DFT results

MgPd$_2$Sn$_2$ (space group P$\bar{3}$m1, No. 164) | r2SCAN | volume: 20 Å³/atom
cubic calcium tin oxide | r2SCAN | volume: 13 Å³/atom [experiment: volume 10.97 Å³/atom (diffraction)]